GaO (space group P41212), (001) surface, 13.5 Å film | r2SCAN+SOC | electron work function 5.41 eV
cubic PtPS (space group No. 198) | DFT-LDA (remark: doubtful: it includes the strain energy of another functional's geometry) | formation enthalpy -0.62 eV per atom
ScInGaAlN4 (space group Pm) | GGA-PBEsol | ρ_calc 5.054 g cm⁻³ | mean nearest-neighbor separation 1.959 Å | cell parameter a 5.420 Å | lattice parameter b 3.319 Å | unit-cell parameter c 5.707 Å | angle between the a and c axes of the conventional cell 90.23 deg
GeSi2 (space group P2/m), Al substituting for Si (next to 2 Ge and 2 Si), 1 in 16 | AK13 | calculated largest spacing between adjacent energy levels near the Fermi level 1.168 eV | calculated HOMO-LUMO gap 0.000 eV
tetragonal LaBi2O4I (space group No. 123) | rVV10 | calculated largest spacing between adjacent energy levels near the Fermi level 1.113 eV | calculated HOMO-LUMO gap 1.113 eV
orthorhombic Sr4RuGaO8 (space group No. 65), neutral strontium self-interstitial (Sr_i), 28 atoms per supercell | r2SCAN+D3(BJ)-ATM (remark: not the ground state) | total magnetization of the cell 4 Bohr magnetons | highest spin moment of any atom 1.198 Bohr magnetons
cubic ScTaRuIr (space group No. 216), zirconium-for-tantalum substitution (Zr_Ta), 1 out of 8 | r2SCAN+SOC | energy of substitution -0.93 eV
cubic Nb6RhNi (space group No. 200), neutral nickel on the rhodium site (Ni_Rh), 32 atoms per supercell | SCAN | electronic density of states near the Fermi level (within about 0.4 eV) 0.934 states/eV per atom
Pt3TeSSe4 (space group P3) | HSE | electronic density of states near the Fermi level (within about 0.4 eV) 0.125 states/eV per atom
Nb2Co7, (001)-oriented film, ~12 Å thick, outermost Co replaced by Ni | GGA-PBEsol | net magnetization 0.53 μ_B/atom
stannite CuZn2InS4, (100) face, 13.6 Å slab | GGA-PBEsol | calculated lowest direct bandgap 1.289 eV
orthorhombic Zn3SSeTe (space group No. 44) | PET-OMat-S (machine-learned potential) | Hill-averaged shear modulus G_H 26.14 GPa | VRH Young's modulus 67.55 GPa | VRH Poisson's ratio 0.292 | aggregate compressional wave velocity V_P 4.240 km s⁻¹ | transverse sound velocity v_t of the polycrystalline aggregate 2.298 km s⁻¹ | Debye temperature from elastic constants 263.6 K
orthorhombic Ge3Si6C (space group No. 44) | GFN1-xTB (tight binding) (remark: doubtful: the average over energy may be far from the value at the Fermi level itself, and can even change the other way) | electronic density of states near the Fermi level (within about 0.4 eV) 0.090 states/eV per atom
monoclinic Ta2W3S5Se5 (space group No. 8), neutral sulfur on the selenium site (S_Se) (site 1 of 5), 30 atoms per supercell | optB88-vdW | electronic density of states near the Fermi level (within about 0.4 eV) 0.252 states/eV per atom
tetragonal TaRuO4 (space group No. 109), (110) face, 7.2 Å slab | GGA-PBEsol | calculated energy gap 0.00 eV
orthorhombic La7Pt2Te2 (space group No. 44), strontium-for-lanthanum substitution (Sr_La) (3-fold site), 1 out of 21 | r2SCAN+SOC (remark: doubtful: it includes the strain energy of another functional's geometry) | energy of substitution 0.18 eV
monoclinic In2GaP2As (space group No. 6), neutral phosphorus vacancy defect (v_P) (site 4 of 4), supercell size: 24 atoms, reference: pure elements | GGA-PBEsol | formation energy E_f 2.47 eV
In2GaN3 (space group R3), neutral Ga vacancy (site 1 of 2), 24-atom cell | HSE | calculated largest spacing between adjacent energy levels near the Fermi level 0.615 eV | calculated HOMO-LUMO gap 0.615 eV | total magnetization of the cell 3 Bohr magnetons | highest spin moment of any atom 0.609 Bohr magnetons
tetragonal CuIn5S4Se4 (space group No. 111), neutral indium vacancy defect (v_In) (next to 4 Se), supercell size: 28 atoms, reference: pure elements | HSE (remark: doubtful: it includes the strain energy of another functional's geometry) | formation energy E_f 3.68 eV
huanzalaite (magnesium tungstate) | DFT-LDA | calculated largest spacing between adjacent energy levels near the Fermi level 3.232 eV | calculated HOMO-LUMO gap 3.232 eV [measured: optical gap = 4.17 eV (at an unstated temperature, by ultraviolet–visible spectroscopy, on a sample made by solid-state reaction)]
trigonal ZrMoS2Te2 (space group No. 156), neutral sulfur vacancy defect (v_S) (next to 3 Zr), 24 atoms per supercell | r2SCAN+rVV10 | average outward displacement of the defect's nearest neighbors 0.238 Å | maximum host-atom displacement Δr_max 0.433 Å
hexagonal Ti4CrAlN2 (space group No. 187), (11-20) face, 7.3 Å slab | r²SCAN (remark: doubtful) | electronic density of states near the Fermi level (within about 0.2 eV) 0.693 states/eV per atom | spin polarization near E_F -6.24 % | highest spin moment of any atom 3.331 Bohr magnetons
tetragonal Cu4Al (space group No. 87), (100) face, 8.6 Å slab | N12 | electron work function 4.01 eV
triclinic ZnBi2F12 (space group No. 2), 2D sheet, number of layers: 2 | HISS+SOC | calculated lowest direct bandgap 5.289 eV
SrGeF6 (space group Fm-3m) | PET-MAD-S 1.6 (machine-learned potential) (remark: without LO-TO splitting) | highest optical phonon frequency at Γ 656 cm^-1
cubic ZrRuCoGa (space group No. 216), (110) face, 4.3 Å slab | r²SCAN | electron work function 4.05 eV
cubic V2MoCr (space group No. 225), neutral vanadium on the chromium site, supercell size: 32 atoms, reference: pure elements | MACE-MPA-0 (machine-learned potential) | formation energy E_f 0.04 eV
Fr2AgAuCl6 (space group I4/mmm) | HSE | calculated largest spacing between adjacent energy levels near the Fermi level 2.078 eV | calculated HOMO-LUMO gap 1.351 eV
chalcopyrite silver indium selenide, substitutional beryllium on the silver site, 1 out of 8 | SevenNet-l3i5 (machine-learned potential) | energy of substitution -0.63 eV
hexagonal Zr6CoIn2 (space group No. 189) | rev-vdW-DF2 | electronic density of states near the Fermi level (within about 0.4 eV) 1.174 states/eV per atom
rhombohedral Pd3NiGa4 (space group No. 146), zinc-for-gallium substitution (Zn_Ga) (next to 6 Ga, 1 Ni and 6 Pd), with 6.25% zinc | GGA-PBEsol | electronic density of states near the Fermi level (within about 0.4 eV) 0.353 states/eV per atom
zinc-blende gallium arsenide | GW (G₀W₀@r2SCAN) | calculated largest spacing between adjacent energy levels near the Fermi level 1.566 eV | calculated HOMO-LUMO gap 1.566 eV [measured: band gap = 1.42 eV (300 K)]